First-principles data

TmNi4As2 [P4_2/mnm] / DFT-PBE / volume per atom 14 Å³/atom
TaVS5 [I4mm] / PET-OMat-S (machine-learned potential) / volume per atom 32 Å³/atom
NiPtCu [P3m1] / revPBE / electronic density of states near the Fermi level (within about 0.2 eV) 1.159 states/eV per atom / mean carrier speed at the Fermi energy 3.195 10⁵ m/s / spin polarization near EF -62.92 % / largest local spin magnetic moment μ_spin 0.553 μB
GaAl2PAs2 [Cm], (001) plane strained biaxially by -0.75% / DFT-PBEsol / d_max from P to its first coordination shell 2.378 Å / perpendicular strain ε⊥ along the (001) normal 0.603 %
TiNbMo2 [Imm2], under uniaxial strain of -1.6% in the [100] direction / PET-OMat-S (machine-learned potential) / volume per atom 16 Å³/atom
Zr2CB [P4/mmm], in the Zr2CN lattice / DFT-r2SCAN / electronic density of states near the Fermi level (within about 0.2 eV) 0.310 states/eV per atom / mean carrier speed at the Fermi energy 7.631 10⁵ m/s / VRH shear modulus G 153.3 GPa / E_VRH 388.4 GPa / C11 466.1 GPa / C12 236.4 GPa
ordered Ta0.5Nb0.5N [P3m1] / DFT-r2SCAN / electronic density of states near the Fermi level (within about 0.4 eV) 0.166 states/eV per atom
InGaSeTe [Cm], -1.5% biaxial strain in the (100) plane / PET-OMAD-S+D3(BJ) (machine-learned potential) / ΔE vs. the undeformed cell 3.570 meV atom⁻¹ / average in-plane stress (tensile positive) -1.386 GPa
Ga2BAs3 [P3m1], (0001) plane strained biaxially by +2% / DFT-PBE / softest optical mode frequency at q = 0 (negative if unstable) 56.09 cm^-1
GeHfO4 [P-6m2] / DFT-r2SCAN / volume per atom 25 Å³/atom [measured: GeHfO4 (I41/a): volume = 10.34 Å³/atom (diffraction)]
AlBN2 [P-4m2] / DFT (LDA) / static dielectric constant ε0 10
In2GaSbAs2 [Imm2] / DFT-PBE / bulk modulus B0 47 GPa
Ga4TeSe2S [P3m1] / PBE+D3 / volume per atom 26 Å³/atom
ordered PbHf0.5Ti0.5O3 [P4mm] / DFT-PBE / calculated density 8.807 g/cm^3 / average distance from each atom to its closest neighbor 2.058 Å / lattice parameter a 5.685 Å / cell length c 4.298 Å / shortest Pb nearest-neighbor distance 2.554 Å
ordered In0.5Al0.5BN2 [Pm] / PET-OMat-S (machine-learned potential) / volume per atom 10 Å³/atom
Mo3B [Cmcm] / DFT-PBEsol / calculated density 9.582 g/cm^3 / average distance from each atom to its closest neighbor 2.312 Å / lattice parameter a 3.118 Å / b lattice parameter 9.132 Å / cell length c 7.272 Å / mean distance between the molybdenum site and the 2 closest atoms 2.319 Å
LaPbAlTiO6 [P4/nmm] / MACE-MPA-0 (machine-learned potential) / formation energy -2.9 eV/atom
RhRu2Ag [P3m1] / DFT-PBEsol / formation energy 0.2 eV/atom
InTe [C2/m] / PBE+D3(BJ) / volume per atom 31 Å³/atom [measured: InTe (Fm-3m): volume = 29.22 Å³/atom (diffraction)]
MgCdZn4O6 [P2/m], +0.8% biaxial strain in the (001) plane / mBJ / electron effective mass m* 0.31 m_0
Cu2AsF [P-4m2] / PET-MAD-S 1.6 (machine-learned potential) / volume per atom 15 Å³/atom
Li2Mg [Fd-3m] / DFT (LDA) / formation energy 0.0 eV/atom
Li5TaO5 [C2/m], -0.75% uniaxial strain along [100] / rVV10 / theoretical bandgap 3.7 eV
quartz (SiO2) [P3_221], under uniaxial strain of -1.5% in the [1-100] direction / DFT-PBEsol / ΔE vs. the undeformed cell 0.844 meV atom⁻¹ / σ_uniaxial (tensile > 0) -1.025 GPa
gamma-CuBr, under uniaxial strain of +2% in the [111] direction / DFT-r2SCAN / theoretical Eg (direct) 0.838 eV [measured: unstrained CuBr (zinc blende, F-43m): band gap = 3.07 eV (0 K, direct)]
NbMoSe2S2 [P3m1] / PBE+D3(BJ) / calculated density 5.941 g/cm^3 / average distance from each atom to its closest neighbor 2.476 Å / lattice parameter a 3.288 Å / cell length c 12.27 Å / mean distance between the niobium site and the 6 closest atoms 2.516 Å
TiCo [Pm-3m], P = 12 GPa / PET-OMat-S (machine-learned potential) / volume per atom 12 Å³/atom
Ta2NbWC4 [R3m], +4.5% shear strain between [1-100] and [11-20] / revPBE / electronic density of states near the Fermi level (within about 0.2 eV) 0.345 states/eV per atom
10H-ZnS [P6_3mc], (10-10) plane strained biaxially by +0.8% / HSE06@PBE / theoretical Eg (direct) 3.321 eV [measured: unstrained ZnS (β, F-43m): band gap = 3.6 eV (0 K)]
wurtzite BP [P63mc], -3% uniaxial strain along [11-20] / MACE-MPA-0 (machine-learned potential) / ΔE vs. the undeformed cell 9.155 meV atom⁻¹ / σ_uniaxial (tensile > 0) -8.293 GPa
ordered MgS0.6Se0.2Te0.2 [Imm2] / MACE-MPA-0 (machine-learned potential) / bulk modulus B0 48 GPa
Li4NbAg3O8 [C2/m] / revPBE / formation energy -1.2 eV/atom